Computed values

| Formula | Space group | System | Method | Remark | Result | measured |
|---|---|---|---|---|---|---|
| CdHg2In3Sb3Te3 | Cm | - | HSE06 | - | computed E_gap 0.38 eV | - |
| InHfSb | P4/nmm | - | PBEsol | without LO-TO splitting | highest optical phonon frequency at Γ 172 cm^-1 | - |
| Zr6Ti4AgAu | I4/mmm | - | PBEsol | - | V/N 19.4 Å³ per atom | - |
| Sn2Ge2SSe3 | R3m | +0.75% axial strain in the [11-20] direction | PBEsol | doubtful: it relaxed to a cell whose proportions differ from the given one's by over 8% | strain energy Es 0.269 meV atom⁻¹; σ (uniaxial, tension positive) 0.496 GPa | - |
| ZnSiO3 | Amm2 | - | AFQMC | - | cohesive energy (E_coh) 5.310 eV atom⁻¹ | - |
| CsBC | P-6m2 | - | PBEsol+D3(BJ) | - | bulk modulus 119 GPa | - |
| K2AsBr5 | C2 | - | r2SCAN | - | average nearest-neighbor distance at the 5-coordinate As site 2.606 Å | - |
| Mg2CoZn2Cu | C2/m | - | PET-OMat-S (machine-learned potential) | - | V/N 14.9 Å³ per atom | - |
| ZnPd2Cu | Fm-3m | (110) biaxial strain, ε = -1.6% | HSE03 | - | computed E_gap 0.00 eV | - |
| PdNiSi2 | Pmm2 | - | PBEsol | - | V/N 12.7 Å³ per atom | - |
| BeO | P42/mnm | - | BEEF-vdW | - | formation enthalpy -2.78 eV atom⁻¹ | BeO (P63mc): formation enthalpy = -609.4 kJ/mol (298 K) |
| RbKAu4P2 | I-4 | - | HSE06 | - | computed minimum direct band gap 1.151 eV | - |
| CdZnSi2Sb4 | I-4 | - | HSE06 | - | V/N 28.9 Å³ per atom | - |
| rock-salt SrO | Fm-3m | - | SCAN+rVV10 | - | V/N 17.1 Å³ per atom | volume = 14.99 Å³/atom (diffraction) |
| RbSrBiBr6 | P312 | - | PET-OMAD-S (machine-learned potential) | - | V/N 40.5 Å³ per atom | - |
| Sb2AsSe | C2/m | - | BEEF-vdW | doubtful: the cells may differ in a second way, such as a distortion that only some of them made, so their differences needn't come from the stated change | density of states within about 0.4 eV of the Fermi energy 0.491 states/eV per atom | - |